Computed values

rhenium silver boride (Re₂AgB₃) in P3̄m1 by DFT-PBEsol -> atomic volume 11 A^3/atom
spinel LiTi₂O₄ in Fd3̄m by DFT (r2SCAN) -> difference in reflectivity between polarization directions at a wavelength of 633 nm 0 points, mean imaginary relative permittivity ε″ due to interband transitions in the 800–2500 nm range 5.8, spectrally averaged (700–1350 nm) volume-normalised absorption of a small nanosphere in water 21.2 μm² per μm³, spectrally averaged (400–700 nm) volume-normalised absorption of a small nanosphere in water 0.8 μm² per μm³
Nb₃O₇F(100) in Pmmn by DFT (r2SCAN) -> IP 7.6 eV
SrSnTeO6 in P312 by hybrid DFT (HSE06) -> magnetization M 0.0 μ_B/atom
Rb3CuO2F2 in Immm by hybrid DFT (HSE06) -> calculated E_gap 3.1 eV
Li₄Al₂Ti₅Nb₄O₂₅ in P1 by HSEsol -> enthalpy of formation -2.9 eV/atom
Er₂Hg₃Ga intermetallic in P3m1 by DFT (r2SCAN) -> B_0 80 GPa
K₂SnSbCl in P3m1 by r2SCAN+rVV10 -> B_0 24 GPa
calcite-type ScBO₃ in R3̄c by hybrid DFT (HSE06) -> magnetization M 0.0 μ_B/atom
PdPo in P6₃/mmc by r2SCAN, at 300 K with vibrations -> vibrationally corrected r²SCAN volume at 300 K 23.80 A^3/atom
CaCuTiNbO₆ in R3 by hybrid DFT (HSE06) -> static relative permittivity 43
Pd₂Ag₁₁Zn₇ intermetallic in P4/mmm, (113) slab by DFT-PBEsol -> specific surface energy 1.2 J m⁻²
Sb₇Te₁₃ in P3̄m1, element: Te by r2SCAN, with a core hole -> average Te 3d5/2 binding energy (core-hole method) 572.87 eV, maximum Te 3d5/2 BE difference between sites 1.63 eV
lead tantalum oxide (PbTa₂O₆) in Pm by DFT (r2SCAN) -> calculated density 8.79 g/cc, energy above the lowest-energy combination of other phases 20 meV/atom, cohesion energy 6.72 eV/atom
copper tantalum oxide (CuTa₃O₈) in Pmma by r2SCANh, of the electrons alone, at long wavelengths -> Δn 0.207, RI 2.274
thorium copper phosphide (ThCu₂P₂) in P3̄m1 by DFT (r2SCAN) -> atomic volume 18 A^3/atom; vs experiment: volume = 18.18 Å³/atom (diffraction)